Simulation summary

* cubic Laves phase Mn2Zr: DFT-PBEsol net spin moment 0.5 Bohr magnetons per atom
* orthorhombic Fe2PtNi intermetallic (space group Pmm2): DFT-PBEsol net spin moment 1.6 Bohr magnetons per atom
* FePd3PtNi3 (space group P-4m2), on the lattice of FeCo3PtNi3: DFT-PBE net spin moment 0.7 Bohr magnetons per atom
* tetragonal Co4Fe4CN (space group P4/mmm): DFT-r2SCAN net spin moment 1.7 Bohr magnetons per atom
* hexagonal Mn9InGa2 intermetallic (space group P-62m), -1% (0001) biaxial strain: DFT-PBEsol (remark: doubtful) net spin moment 0.4 Bohr magnetons per atom
* V3MoCu2O8 (space group C2/m): DFT-r2SCAN net spin moment 0.0 Bohr magnetons per atom
* orthorhombic MnCu3 intermetallic (space group Cmmm), uniaxial strain ε = +1.5% along [010]: DFT-PBEsol (remark: not the ground state) net spin moment 0.9 Bohr magnetons per atom
* NiAs-type chromium monoantimonide, starting from the P63/mmc structure: DFT-r2SCAN net spin moment 1.5 Bohr magnetons per atom
* orthorhombic Cr2Fe2Ni intermetallic (space group Fmm2): DFT (LDA) net spin moment 0.9 Bohr magnetons per atom
* rhombohedral FeZnTe2 (iron zinc telluride) (space group R3m): DFT-r2SCAN (remark: not the ground state) net spin moment 0.9 Bohr magnetons per atom
* orthorhombic LaBiV2O7 (lanthanum bismuth vanadium oxide) (space group Imma): DFT-r2SCAN net spin moment 0.1 Bohr magnetons per atom
* tetragonal K2Mn6O7 (potassium manganese oxide) (space group P42/mnm): DFT-r2SCAN net spin moment 0.0 Bohr magnetons per atom
* NiCrO4 (space group Cmcm), +1.6% biaxial strain in the (001) plane: DFT (LDA) net spin moment 0.3 Bohr magnetons per atom
* tetragonal Fe2PdNi intermetallic (space group P4/mmm), +1.5% (001) biaxial strain: vdW-DF-C09 net spin moment 1.6 Bohr magnetons per atom
* rhombohedral Co3Au3Sn2 intermetallic (space group R-3m), at the lattice parameters of Co3Cu3Sn2: DFT (LDA) net spin moment 0.0 Bohr magnetons per atom
* orthorhombic NbMoO5 (niobium molybdenum oxide) (space group Amm2), pressure: 8 GPa: LAK net spin moment 0.1 Bohr magnetons per atom
* PbMnCl6 (space group Pmma): DFT-r2SCAN net spin moment 0.5 Bohr magnetons per atom
* tetragonal NaCuVO4 (sodium copper vanadium oxide) (space group P4322): PBE+U net spin moment 0.1 Bohr magnetons per atom
* rhombohedral FePtNi2 intermetallic (space group R-3m): DFT-PBE net spin moment 1.1 Bohr magnetons per atom
* orthorhombic FePt2Ni intermetallic (space group Pmmm): DFT-PBE net spin moment 1.1 Bohr magnetons per atom
* cubic MoCo2 intermetallic (space group Fd-3m): DFT (LDA) net spin moment 0.0 Bohr magnetons per atom
* TiFe3O6 (space group R3): vdW-DF-cx net spin moment 0.4 Bohr magnetons per atom
* trigonal VLi2OF5 (space group P31): PBE+U net spin moment 0.0 Bohr magnetons per atom
* trigonal Au2Ni2In intermetallic (space group P3m1): DFT-PBEsol net spin moment 0.1 Bohr magnetons per atom
* monoclinic VSnS4 (vanadium tin sulfide) (space group P2/m): rVV10 net spin moment 0.1 Bohr magnetons per atom
* hexagonal Mn2AsP2 (space group P63/mmc), at the lattice parameters of Mn2SbP2: DFT (LDA) net spin moment 0.9 Bohr magnetons per atom
* monoclinic ordered K0.5Na0.5CrSe2 (space group C2/m), ferromagnetic: WC net spin moment 0.8 Bohr magnetons per atom
* orthorhombic Ni (nickel) (space group Cmcm): WC net spin moment 0.6 Bohr magnetons per atom [experimental value: Ni (fcc, Fm-3m): saturation moment per atom 0.6 μB]
* cubic CaNi2Se4 (calcium nickel selenide) (space group Fd-3m): DFT-PBEsol net spin moment 0.1 Bohr magnetons per atom
* L11 PtCo (space group R-3m): vdW-DF-C09 net spin moment 1.1 Bohr magnetons per atom [experimental value: PtCo (P4/mmm): saturation moment per atom 1.2 μB (magnetization)]
* tetragonal Ru2Co2Cu3Al7 intermetallic (space group P4mm), +2.4% (001) biaxial strain: DFT-PBE net spin moment 0.0 Bohr magnetons per atom
* tetragonal MnFePt6 intermetallic (space group P4/mmm): LAK net spin moment 1.3 Bohr magnetons per atom